Simulation summary

SevenNet-0 (machine-learned potential) run on moganite (SiO2), uniaxial [100] strain of +3% finished: volume = 14.2 A^3/atom; vs observed: unstrained SiO2 (C2/c): volume 12.67 Å³/atom (298 K, diffraction)
r²SCAN run on Y5ScFe2O2 (yttrium scandium iron oxide) (Amm2, No. 38) finished: density of electronic states g(E) within roughly 0.2 eV on either side of the Fermi level = 0.638 states/eV per atom, spin polarization around the Fermi energy = -6.02 %, highest spin magnetic moment among all atomic sites = 2.072 μB
HSE12s run on rock-salt HgSe finished: volume = 23.5 A^3/atom; vs observed: HgSe (F-43m): volume 27.98 Å³/atom (diffraction)
PET-OMat-S (machine-learned potential) run on Ti2Ta3Si4 (titanium tantalum silicide) (P2_1/c, No. 14) finished: heat of formation = -0.65 eV/atom
HSE run on HfNbInC (hafnium niobium indium carbide) (P-3m1, No. 164) finished: density of electronic states g(E) within roughly 0.2 eV on either side of the Fermi level = 0.194 states/eV per atom, Voigt–Reuss–Hill shear modulus = 109.3 GPa, Hill-averaged Young's modulus = 265.3 GPa, C11 = 314.3 GPa, C12 = 78.37 GPa, C13 = 82.58 GPa
GW (G0W0 from PBEsol) run on C8H2Cl4O4 (C2/m, No. 12), under an applied pressure of 6 GPa finished: calculated direct band gap = 5.008 eV
r²SCAN run on CaIr2In2 intermetallic (I4/mmm, No. 139), uniaxial [001] strain of +1% finished: lattice parameter along the a axis = 4.399 Å, c-axis length = 11.24 Å, density = 9.989 g/cm^3, nearest-neighbor distance averaged over all atoms = 2.724 Å, shortest Ir–neighbor distance in the first coordination shell = 2.421 Å, d_max from Ir to its first coordination shell = 2.719 Å
HSE run on BiAsO4 (I41/amd), on the lattice of BiTaO4 finished: calculated direct band gap = 4.468 eV, median optical transition energy = 7.931 eV
r2SCAN+D3(BJ)-ATM run on Si2HCl5 (P21/c), at 1.5 GPa finished: direction-averaged hole mass m_h (harmonic mean) = 2.374 m0
LDA run on B3P2As (P3m1) finished: volume = 11.9 A^3/atom
GFN1-xTB (tight binding) run on CdPb5Se3Te3 (P3m1, No. 156), -1.5% isotropic strain within the (11-20) plane finished: elastic strain energy = 4.711 meV/atom, average of the two in-plane principal stresses (tension taken as positive) = -1.855 GPa
r²SCAN run on MgTiAg4 intermetallic (Cmmm, No. 65) finished: volume = 17.1 A^3/atom
LDA run on RbMnAs (rubidium manganese arsenide) (P4/nmm, No. 129) (remark: doubtful: this method may have relaxed the cell to another structure than the given one) finished: calculated band-gap energy = 0.00 eV
AM05 run on Hf3RuRh2 intermetallic (P4/mmm, No. 123) (remark: doubtful: it includes the strain energy of another functional's geometry) finished: heat of formation = -0.81 eV/atom
r²SCAN run on KAgCl3 (potassium silver chloride) (R-3c, No. 167) finished: volume = 25.6 A^3/atom
r2SCAN+D3(BJ) run on C16H30Si2 (P-1, No. 2), under an applied pressure of 2 GPa (remark: doubtful: two programs disagree under rVV10) finished: unit-cell edge length b = 8.364 Å, volumetric change = -13.59 %; vs observed: C16H30Si2 (P-1): a = 6.363, b = 8.963, c = 9.157 Å (single crystal, 178 K, single-crystal X-ray diffraction, on the paper's own axes)